1. Cd2SnBr6 (C2/m): r2SCAN+D3(BJ) lattice constant a 17.22 Å, lattice constant b 4.074 Å, lattice constant c 8.029 Å
2. Na3BrI2 (Immm): HSE06 lattice constant a 4.464 Å, lattice constant b 6.351 Å, lattice constant c 13.45 Å, density 3.509 g/cm³, mean distance to the nearest neighbour 3.106 Å, shortest distance between two atoms 3.038 Å
3. NaSrBO3 (P2_1/c): r²SCAN lattice constant a 5.320 Å, lattice constant b 9.239 Å, lattice constant c 6.034 Å
4. TaRh6Pt5 (Cmmm): r²SCAN lattice constant a 3.888 Å, lattice constant b 11.63 Å, lattice constant c 7.755 Å
5. purple plague (AuAl2) (Fm-3m): r²SCAN lattice constant a 6.007 Å [experiment: a = 6 Å (fluorite, 298 K)]
6. Y2TiPt3Al4 (P-4m2): r²SCAN lattice constant a 4.116 Å, lattice constant c 11.01 Å
7. 4H hexagonal Ag: r²SCAN lattice constant a 2.902 Å, lattice constant c 9.499 Å [experiment: a = 2.886, c = 10 Å (diffraction)]
8. Hf3C2Sn (P6_3/mmc), point defect Cd_Sn, 1-in-6 replacement: r²SCAN lattice constant a 3.322 Å, lattice constant c 19.77 Å, mean distance from the doped site to its 12 nearest neighbours 3.207 Å, change in volume per atom 0.199 %
9. hexagonal CdS, point defect Ni_Cd, 1-in-18 replacement: r²SCAN lattice constant a 4.140 Å, lattice constant c 6.712 Å, mean distance from the doped site to its 4 nearest neighbours 2.306 Å, change in volume per atom -1.925 %
10. CaRuNiGa2 (I-4m2): r²SCAN lattice constant a 4.171 Å, lattice constant c 10.05 Å, density 6.444 g/cm³, mean distance to the nearest neighbour 2.567 Å, shortest distance between two atoms 2.401 Å
11. Au2GaSb (I-42d): PBEsol lattice constant a 4.507 Å, lattice constant c 16.75 Å, density 11.43 g/cm³, mean distance to the nearest neighbour 2.600 Å, shortest distance between two atoms 2.565 Å
12. MgCuP (P6_3mc): HSE06 lattice constant a 3.983 Å, lattice constant c 6.575 Å, density 4.369 g/cm³, mean distance to the nearest neighbour 2.476 Å, shortest distance between two atoms 2.395 Å
13. LaYNi4Sn2 (P-6m2), Cu substituting for Ni (next to 1 La, 4 Ni, 3 Sn and 3 Y), 1 in 16: PBEsol lattice constant a 4.350 Å, lattice constant c 8.862 Å, mean distance from the doped site to its 11 nearest neighbours 2.837 Å, change in volume per atom 0.291 %
14. Zr2Ta2WC5 (Cm), point defect Al_Zr (site 2 of 2), 1-in-6 replacement: r²SCAN lattice constant a 5.517 Å, lattice constant b 3.185 Å, lattice constant c 13.16 Å, mean distance from the doped site to its 6 nearest neighbours 2.246 Å, change in volume per atom -1.529 %
15. CrFe5Al4 (P4/mmm): PBEsol lattice constant a 2.811 Å, lattice constant c 14.26 Å
16. IrGe4 (P3_121), point defect Re_Ir, 1-in-6 replacement: r²SCAN lattice constant a 6.249 Å, lattice constant c 7.829 Å, mean distance from the doped site to its 8 nearest neighbours 2.544 Å, change in volume per atom 0.597 %
17. elpasolite K2LiAlH6, point defect Ba_K, 1-in-8 replacement: r²SCAN (remark: doubtful) lattice constant a 7.853 Å, mean distance from the doped site to its 12 nearest neighbours 2.726 Å, change in volume per atom 3.524 %
18. Hf4TiV2N7 (R3m), point defect Nb_Hf (site 4 of 4), x_Nb = 25%: PBEsol (remark: not the ground state; doubtful) lattice constant a 3.075 Å, lattice constant c 52.06 Å, mean distance from the doped site to its 6 nearest neighbours 2.207 Å, change in volume per atom -1.352 %
19. Ru4CoAl5 (P4/mmm): r²SCAN lattice constant a 2.958 Å, lattice constant c 14.77 Å, density 7.689 g/cm³, mean distance to the nearest neighbour 2.554 Å, shortest distance between two atoms 2.519 Å
20. CdSb2 (P-3m1): r²SCAN lattice constant a 4.199 Å, lattice constant c 5.549 Å
21. Ir4Si5 (P21/m), Sn substituting for Ir (next to 3 Ir and 7 Si), 1 in 16: r²SCAN lattice constant a 5.890 Å, lattice constant b 3.721 Å, lattice constant c 12.34 Å, mean distance from the doped site to its 10 nearest neighbours 2.753 Å, change in volume per atom 2.113 %
22. W2Se3Te (P1), S substituting for Se (site 5 of 6), 1 in 12: r2SCAN+D3(BJ) lattice constant a 3.347 Å, lattice constant b 5.787 Å, lattice constant c 13.82 Å, mean distance from the doped site to its 3 nearest neighbours 2.415 Å, change in volume per atom -0.809 %
23. Ca2MnPd7P3 (I-4m2): PBEsol lattice constant a 4.043 Å, lattice constant c 26.06 Å
24. Hf6PtTe2 (P31m): r²SCAN lattice constant a 7.679 Å, lattice constant c 3.701 Å